formula & space group & case & functional & remark & result & experiment \\
\hline
LuCuSi & P63mc, #186 & +2% biaxial strain in the (0001) plane & GGA-PBEsol & without LO-TO splitting & highest zone-center phonon 306 cm⁻¹ & - \\
RbCuCl2 & P4/nmm & - & GGA-PBEsol & doubtful: the cell is unstable against strain in DFT & elastic constant C11 36.16 GPa; elastic constant C12 41.28 GPa; elastic constant C13 10.25 GPa; elastic constant C33 46.41 GPa; elastic constant C44 6.49 GPa & - \\
YVSe4 & I41/a, #88 & - & PBEsol+U & - & calculated smallest direct gap 0.468 eV & - \\
PtPd2Cd & P4/mmm, #123 & - & r²SCAN & - & lowest optical phonon at the zone centre (negative if imaginary) 110.8 cm⁻¹ & - \\
TaRuCo & P63/mmc & at 3 GPa & SG4 & - & volume 13.3 Å³ per atom & - \\
ordered Sn0.5Ge0.5O2 & Cmmm, #65 & +3% biaxial strain in the (001) plane, other dimensions held & AM05 & - & energy relative to the unstrained cell 20.94 meV/atom; mean in-plane stress, positive in tension 9.121 GPa & - \\
L10 VPt & - & - & SCAN & - & volume 13.6 Å³ per atom & volume = 14.08 Å³/atom (diffraction) \\
ordered Mg0.5Zn0.5S & P3m1, #156 & - & HSE06+BSE & - & refractive index at 589 nm with excitons 2.429 & - \\
CaLa3Al8 & P3m1, #156 & - & GGA-PBEsol & - & phonon-limited resistivity at 300 K 66.4 μΩ cm & - \\
L12 TiCo3 & Pm-3m, #221 & - & DFT-LDA & doubtful & magnetic moment 0.68 μB per atom & - \\
Ta5Ru & Cmmm, #65 & - & r²SCAN & - & volume 17.1 Å³ per atom & - \\
Mo2Ru4AgAl & R-3m, #166 & -2.4% uniaxial strain along [0001] & PET-OMat-S (machine-learned potential) & - & energy relative to the unstrained cell 7.637 meV/atom; uniaxial stress, positive in tension -7.137 GPa & - \\
LiYSe2 & R3m, #160 & - & SCAN0 & - & calculated band gap 3.48 eV & - \\
NiRhF6 & R-3, #148 & +1.2% biaxial strain in the (0001) plane & GGA-PBEsol & - & magnetic moment 0.37 μB per atom & - \\
HfRuNiSi2 & I-4m2, #119 & - & HSE12 & - & density of states within about 0.2 eV of the Fermi level 0.293 states/eV per atom & - \\
PtNiSi & P3m1, #156 & +2.4% uniaxial strain along [1-100] & HSE & - & density of states within about 0.2 eV of the Fermi level 0.303 states/eV per atom; energy relative to the unstrained cell 3.919 meV/atom; uniaxial stress, positive in tension 3.329 GPa & - \\
Sr2ScO3Cl & P4/nmm, #129 & +1.5% uniaxial strain along [110] & r²SCAN & without LO-TO splitting & highest zone-center phonon 663 cm⁻¹ & - \\
orthorhombic SrCuO2 & - & at 5 GPa & r²SCAN & - & lattice constant a 3.482 Å; lattice constant b 16.03 Å; lattice constant c 3.885 Å; density 5.609 g/cm³; mean distance to the nearest neighbour 2.021 Å; shortest distance from Sr to its first shell of neighbours 2.450 Å & SrCuO2 (Cmcm): a = 3.57, b = 16.32, c = 3.91 Å (300 K, on the paper's own axes); SrCuO2 (Cmcm) at ambient pressure: density = 5.32 g/cm³ (single crystal, X-ray density) \\
8H-silicon carbide & P63mc, #186 & at 2 GPa & GGA-PBEsol & - & static dielectric constant 10.5 & SiC (α, P63mc) at ambient pressure: static permittivity = 9.7 (298 K) \\
LuGe2NbO8 & I-4, #82 & - & CAM-B3LYP & - & calculated band gap 7.70 eV & - \\
MnNbPt2 & P4/mmm, #123 & - & PET-OMat-S (machine-learned potential) & - & elastic constant C44 133.4 GPa; Poisson's ratio (Hill average) 0.252; longitudinal speed of sound in a polycrystal 4.777 km/s; transverse speed of sound in a polycrystal 2.750 km/s; elastic Debye temperature 367.4 K & - \\
BGa3Al4N8 & P3m1, #156 & - & DFT-LDA & - & formation energy -1.15 eV per atom & - \\
BaTiN2 & P4/nmm, #129 & - & PET-OMat-S (machine-learned potential) & - & bulk modulus 96 GPa & - \\
NaCaP & F-43m, #216 & - & MS2 & - & volume 25.6 Å³ per atom & - \\